Computed values

rhombohedral TaSi7C8 (R3m, No. 160)
functional: BEEF-vdW
remark: doubtful: it includes the strain energy of another functional's geometry
heat of formation: -0.18 eV atom⁻¹

monoclinic Ga3Ag2Y2 (C2/m, No. 12)
functional: r2SCAN+D3(BJ)-ATM+SOC
heat of formation: -0.50 eV atom⁻¹

VHf2NbC4 (C2/m)
functional: HSE06
remark: doubtful: it includes the strain energy of another functional's geometry
heat of formation: -0.78 eV atom⁻¹

cubic Cd4Na4As3P (P-43m, No. 215)
functional: LDA
heat of formation: -0.35 eV atom⁻¹

InGaAlP3 (Cc)
functional: WC
remark: doubtful: it includes the strain energy of another functional's geometry
heat of formation: -0.39 eV atom⁻¹

rhombohedral TiLiNaTeO6 (R3, No. 146)
functional: RPA@r2SCAN
heat of formation: -2.13 eV atom⁻¹

monoclinic VMoTe4 (Cm, No. 8)
functional: r2SCAN+D3(BJ)
heat of formation: -0.32 eV atom⁻¹

BaScP (P4/nmm)
functional: r2SCAN
heat of formation: -1.11 eV atom⁻¹

orthorhombic Al2GeO5 (Pnnm, No. 58)
functional: r2SCAN
heat of formation: -2.79 eV atom⁻¹

orthorhombic SnAu (Pnma, No. 62)
functional: PBEsol
heat of formation: -0.20 eV atom⁻¹
lab value: SnAu (P63/mmc): formation enthalpy = -30.5 kJ/mol (at 273 K, by metal solution calorimetry)

tetragonal Zn3Au2Ni (P4/mmm, No. 123)
functional: HSE06
remark: doubtful: it includes the strain energy of another functional's geometry
heat of formation: -0.24 eV atom⁻¹

cubic RhNaF6 (Fm-3m, No. 225)
functional: r2SCAN+rVV10
remark: doubtful: it includes the strain energy of another functional's geometry
heat of formation: -1.97 eV atom⁻¹

Cd5HgO6 (C2/m)
functional: r2SCAN+D4
remark: doubtful: it includes the strain energy of another functional's geometry
heat of formation: -1.13 eV atom⁻¹

rhombohedral GaCr2N (R3m, No. 160)
functional: HSE06
remark: doubtful: it includes the strain energy of another functional's geometry
heat of formation: -0.06 eV atom⁻¹

orthorhombic NiCo2AgF8 (Cmmm, No. 65)
functional: HSE06
remark: not the ground state; doubtful: it includes the strain energy of another functional's geometry
heat of formation: -2.15 eV atom⁻¹

orthorhombic V2CaO5 (Cmcm, No. 63)
functional: r2SCAN+D3(BJ)
heat of formation: -2.84 eV atom⁻¹